Calculated properties

| Formula | Symmetry | Case | observed | Theory | Result |
|---|---|---|---|---|---|
| tetragonal HgZnGe2As4 | I-4 | (211)-oriented surface | - | r²SCAN | surface energy 0.60 J/m2 |
| orthorhombic Ca2ZnO3 | Cmc2_1 | (310)-oriented surface | - | r²SCAN | ionization energy 4.02 eV |
| Mn5Si3-type Zr5Si3 | P63/mcm | - | formation enthalpy -138 kcal/mol, or -0.748 eV/atom (298 K) | r²SCAN | energy of formation -0.87 eV/atom |
| hexagonal DyPtAs | P6_3/mmc | - | - | r²SCAN | density 11.97 g/cm³; energy above competing phases -17 meV/atom; states at Fermi level 0.22 per eV per atom |
| Cu8Si | Cmcm | - | - | r²SCAN+rVV10 | mean surface energy of the equilibrium shape 1.798 J/m²; flatness of the equilibrium shape 1.02; elongation of the equilibrium shape 1.06; sphericity of the equilibrium shape 0.94; formation energy of a 5 nm particle 0.122 eV per atom |
| trigonal Zr6CN | P-31c | - | - | r²SCAN | energy of formation -0.74 eV/atom |
| hexagonal zinc telluride | P6_422 | Co interstitial defect | - | the study of a defect (r²SCAN+rVV10, against HSE06's band edges) | defect's formation energy in mid-gap, under the growth that favours it 1.38 eV; interstitial's formation energy in mid-gap, from its element 1.38 eV |
| tetragonal MgZn3Te4 | I-42m | - | MgZn3Te4 (alloy, F-43m): band gap 2.4 eV (UV-vis-NIR transmittance) | an optimally tuned hybrid with spin-orbit coupling | calculated band gap 2.67 eV |
| tetragonal LaMg4Rh2 | P4_2/mnm | - | - | r²SCAN | calculated band gap 0.00 eV |
| tetragonal Cu3AlSe4 | I-42m | (001)-oriented surface | - | r²SCAN | work function 5.93 eV |
| hexagonal ThRu3Si2 | P6/mmm | (11-21)-oriented surface | - | r²SCAN+rVV10 | surface energy 2.16 J/m2 |
| monoclinic Sb(BF4)F4 | P2_1/c | - | - | r²SCAN+rVV10 | volume 12.5 Å³/atom |
| monoclinic GeSiSe3 | P2_1/c | - | - | HSE06+D3 | energy of formation -0.36 eV/atom |
| orthorhombic Ti3WMo2B4 | Amm2 | (010)-oriented surface | - | r²SCAN | work function 3.84 eV |
| DyY2Ni | Pnma | - | - | r²SCAN | volume 26.4 Å³/atom |
| orthorhombic Y4NiGa3 | Pmm2 | - | - | r²SCAN | density 5.63 g/cm³; energy above competing phases 47 meV/atom; cohesive energy 4.33 eV/atom; states at Fermi level 0.68 per eV per atom |